| Formula | Symmetry | Case | Theory | Remark | Result | experimental value |
|---|---|---|---|---|---|---|
| Cu2WS2Se2 | - | sheet, -0.8% biaxial strain in its plane | SevenNet-l3i5 (machine-learned potential) | - | strain energy per atom 0.708 meV/atom; mean in-plane 2D stress (positive = tensile) -0.334 N/m | - |
| MgCdS<sub>2</sub> | R3m | - | DFT-PBEsol | - | lowest optical phonon frequency at Γ (imaginary shown as negative) 57.76 cm^-1 | - |
| PdAuSn2 | P-3m1 | - | DFT-PBEsol | - | density of states within about 0.2 eV of the Fermi energy 0.358 states/eV per atom; mean Fermi velocity ⟨v<sub>F</sub>⟩ 9.466 10⁵ m/s | - |
| rhombohedral ErNbO2 | R-3m | - | DFT-PBEsol | - | magnetic moment per atom 0.61 μB per atom | - |
| W<sub>2</sub>MoN<sub>3</sub> | P-6m2 | - | DFT-PBEsol | - | lowest optical phonon frequency at Γ (imaginary shown as negative) 84.58 cm^-1 | - |
| Pb3Sn2ZnSe6 | P4mm | - | HSEsol | - | calculated min. direct gap 0.519 eV | - |
| PbSiC<sub>2</sub> | R3m | (0001) in-plane biaxial strain of -3% | PBE0@PBE | - | calculated min. direct gap 1.868 eV | - |
| Ga<sub>7</sub>P<sub>6</sub>As | R3m | - | PET-MAD-S 1.6 (machine-learned potential) | - | bulk modulus 76 GPa | - |
| zinc-blende InP | - | - | DFT (LDA) | - | V/N 24.6 Å³ per atom | volume 25.27 Å³/atom (diffraction) |
| HfMoCN | P3m1 | - | PET-OMAD-S (machine-learned potential) | - | elastic stiffness c44 130.7 GPa; Poisson's ratio (Voigt–Reuss–Hill average) 0.279; v<sub>L</sub> (polycrystal) 6.486 km/s; transverse wave speed c<sub>T</sub> in a polycrystalline solid 3.590 km/s; Debye temperature Θ<sub>D</sub> from the average sound velocity 540.4 K | - |
| CdZnS<sub>2</sub> | P3m1 | - | AM05 | - | V/N 22.5 Å³ per atom | - |
| Sc<sub>2</sub>Sb<sub>2</sub>Se<sub>3</sub>Te<sub>3</sub> | Cm | at 4.5 GPa | HSE03 | doubtful: the step to a band edge, which was taken from another method's bands, may not hold here | calculated band gap 0.55 eV | - |
| BaCaNb<sub>2</sub>O<sub>6</sub> | P4/mmm | (001) in-plane biaxial strain of -3% | DFT-PBEsol | - | a-axis lattice constant 3.911 Å; unit-cell parameter c 8.207 Å; density ρ 6.074 g/cm^3; ⟨d<sub>NN</sub>⟩ 2.137 Å; smallest first-neighbour distance of niobium 1.956 Å; first-shell Nb bond distance (max.) 2.105 Å | - |
| In<sub>3</sub>P<sub>2</sub>As | P3m1 | (0001) in-plane biaxial strain of -0.5% | DFT-PBEsol | - | strain energy per atom 0.558 meV/atom; mean biaxial stress (tension positive) -0.667 GPa | - |
| Hg<sub>5</sub>SSe<sub>2</sub>Te<sub>2</sub> | R3m | - | r2SCAN+D3(BJ) | - | formation enthalpy -0.19 eV/atom | - |
| HfWO<sub>5</sub> | Pmm2 | (001) in-plane biaxial strain of -1% | DFT-r2SCAN | doubtful | harmonic mean of the directional hole effective masses 1.160 m_e | - |
| rock-salt TiN | - | (001) in-plane biaxial strain of +2% | DFT-PBE | - | density of states within about 0.2 eV of the Fermi energy 0.426 states/eV per atom; mean Fermi velocity ⟨v<sub>F</sub>⟩ 6.992 10⁵ m/s; strain energy per atom 14.23 meV/atom; mean biaxial stress (tension positive) 11.19 GPa | - |
| InAlN<sub>2</sub> | P3m1 | at 20 GPa | PET-MAD-S 1.6 (machine-learned potential) | - | V/N 11.7 Å³ per atom | - |
| cubic perovskite SrHfO<sub>3</sub> | - | - | DFT-PBEsol | doubtful | harmonic mean of the directional hole effective masses 1.247 m_e | - |
| WMoS<sub>4</sub> | - | 2D slab, in-plane ε<sub>xx</sub> = ε<sub>yy</sub> = -2% | HSE06@PBE | - | E<sub>vac</sub> − E<sub>CBM</sub> 3.59 eV | - |
| LaSO | Cmce | - | DFT-r2SCAN | doubtful | harmonic mean of the directional hole effective masses 0.914 m_e | - |
| Zn2SiO4 | I-42d | +3.6% uniaxial strain along [001], other dimensions held | DFT-PBEsol | - | electron band mass 0.32 m_e | - |
| Pb<sub>2</sub>ZrRuO<sub>6</sub> | P4/mmm | - | DFT-PBE | - | V/N 13.7 Å³ per atom | - |
| Zr<sub>3</sub>Cu<sub>2</sub>Zn | Fd-3m | at 9 GPa | rSCAN | - | V/N 16.2 Å³ per atom | - |